{"compound": "Sc2InAlN4", "space_group": "Cmmm", "method": "DFT (PBEsol)", "remark": "without LO-TO splitting", "highest optical phonon frequency at Γ [cm^-1]": 655}
{"compound": "tetragonal PdFeOTe", "space_group": "P4/nmm, no. 129", "system": "at 1.5 GPa", "method": "PBEsol+SOC", "net magnetic moment μ [μ_B/atom]": 0.8}
{"compound": "Na3TaO4", "space_group": "C2/m", "method": "r2SCAN meta-GGA", "remark": "doubtful", "hole effective mass (harmonic mean over directions) [m_e]": 1.619}
{"compound": "Cu2CdSiS2Se2", "space_group": "Fmm2", "system": "at 0.5 GPa", "method": "DFT (PBEsol)", "softest optical mode frequency at q = 0 (negative if unstable) [cm^-1]": 47.25}
{"compound": "monoclinic Ba₄AgAu₃Sb₄", "space_group": "C2, no. 5", "method": "r²SCAN+SOC", "computed electronic band gap [eV]": 0.0}
{"compound": "orthorhombic FeCoB₂", "space_group": "Imm2, no. 44", "system": "on the lattice of FeRuB2", "method": "HSE06 hybrid DFT", "remark": "doubtful; without LO-TO splitting", "highest optical phonon frequency at Γ [cm^-1]": 768}
{"compound": "thortveitite (scandium disilicate)", "space_group": "C2/m, no. 12", "system": "-1.5% biaxial strain in the (100) plane", "method": "DFT (PBEsol)", "E_strain [meV atom⁻¹]": 3.903, "average in-plane stress (σxx + σyy)/2 (tensile > 0) [GPa]": -3.647}
{"compound": "monoclinic In₄Se₃S", "space_group": "Cm, no. 8", "method": "BEEF-vdW", "formation enthalpy [eV per atom]": -0.5}
{"compound": "orthorhombic VNi₅", "space_group": "Cmmm, no. 65", "method": "HISS", "computed electronic band gap [eV]": 0.0}
{"compound": "orthorhombic CoCuSn₈", "space_group": "C222, no. 21", "method": "DFT (PBEsol)", "density of states N(E) averaged over approximately EF ± 0.2 eV [states/eV per atom]": 0.409, "shear modulus (VRH average) [GPa]": 28.54, "Hill-averaged Young's modulus [GPa]": 74.90, "ν_VRH": 0.312, "longitudinal sound velocity vl (polycrystalline) [km s⁻¹]": 3.630, "isotropic aggregate VS [km s⁻¹]": 1.897}
{"compound": "orthorhombic AuSn₂", "space_group": "Pnnm, no. 58", "measured": "AuSn2 (Pbca): volume = 23.72 Å³/atom (diffraction)", "method": "r2SCAN meta-GGA", "volume [Å³/atom]": 25}
{"compound": "orthorhombic CaAg", "space_group": "Cmcm, no. 63", "system": "on the lattice of YAg", "method": "PET-OMAD-S (machine-learned potential)", "softest optical mode frequency at q = 0 (negative if unstable) [cm^-1]": 83.94}